Simulation summary

TiTa4NbC6 (space group Cm), -1.5% uniaxial strain along [010] by PET-OMAD-S (machine-learned potential) -> volume 11 Å³/atom
triclinic AgLuNb4O12 (space group P-1, No. 2) by PET-MAD-S 1.6 (machine-learned potential) -> bulk modulus 58 GPa
Cu2S4Te, ultrathin sheet by PBEsol -> electron affinity 5.2 eV
rhombohedral BiSb3SeTe5 (space group R3m, No. 160), -3% uniaxial strain along [1-100] by PET-MAD-S 1.6+D3(BJ) (machine-learned potential) -> strain energy 4.293 meV/atom, tension-positive uniaxial stress -1.420 GPa
rhombohedral B6P (boron subphosphide) (space group R-3m, No. 166), at 3 GPa by LDA -> volume 8 Å³/atom
monoclinic GeN4Si2 (space group Cc, No. 9), -2.25% biaxial strain in the (001) plane by PBE+D3(BJ) -> calculated energy band gap 3.6 eV
rhombohedral Al3GaS6 (space group R3, No. 146) by WC -> formation enthalpy -1.1 eV/atom
ZnTe (zinc telluride), -3% biaxial strain in the (110) plane by PBE -> strain energy 15.21 meV/atom, half-trace of the in-plane stress tensor (compression negative) -2.725 GPa
TiSnSe4 (space group Imma) by MACE-MPA-0 (machine-learned potential) -> volume 26 Å³/atom
Sb2Se2Te, sheet by LDA (remark: doubtful) -> electron affinity 4.9 eV
tetragonal CuH3K (space group I4/mcm, No. 140), +2.4% uniaxial strain along [110] by PBEsol -> calculated energy band gap 0.0 eV
tetragonal C3GePb4 (space group P-4m2, No. 115), -3% biaxial strain in the (001) plane by r2SCAN (remark: doubtful) -> density of states within about 0.2 eV of the Fermi energy 0.247 states/eV per atom
hexagonal Mo3ReS8 (space group P-6m2, No. 187) by PBE+D3(BJ) -> formation enthalpy -0.9 eV/atom
trigonal AuCuSn2 (space group P-3m1, No. 164), +3% biaxial strain in the (0001) plane by PW91 -> volume 22 Å³/atom
wurtzite AlSb (space group P63mc), +2.4% biaxial strain in the (0001) plane by CHGNet 0.3.0 (machine-learned potential) -> volume 31 Å³/atom; vs experiment: unstrained AlSb (F-43m): volume 28.86 Å³/atom (diffraction)
monoclinic C3GeSi4 (space group Cm, No. 8) by MACE-MPA-0 (machine-learned potential) -> volume 13 Å³/atom
LaTaN2O (space group Fmmm), +1% uniaxial strain along [010] by PBE (remark: doubtful) -> conduction-band effective mass 0.37 m₀
hexagonal CrISb (space group P-6m2, No. 187) by rev-vdW-DF2 -> volume 29 Å³/atom
fluorite-type PtAl2 (space group Fm-3m) by r2SCAN -> volume 17 Å³/atom; vs experiment: volume 17.20 Å³/atom (diffraction)
trigonal Ce2LaO3 (space group P-3m1, No. 164) by PBE -> calculated energy band gap 0.0 eV
monoclinic CGe3Si6Sn2 (space group Cm, No. 8), -1.5% biaxial strain in the (001) plane by r2SCAN -> calculated energy band gap 0.0 eV
rhombohedral Cd5SeTe4 (space group R3m, No. 160) by Stillinger-Weber (force field) -> volume 33 Å³/atom
GeHf2O6 (space group C222), +1.5% biaxial strain in the (100) plane by HSE06@PBE -> calculated lowest direct bandgap 6.065 eV
hexagonal N3NbV2 (space group P-6, No. 174) by SevenNet-0 (machine-learned potential) -> formation enthalpy -0.8 eV/atom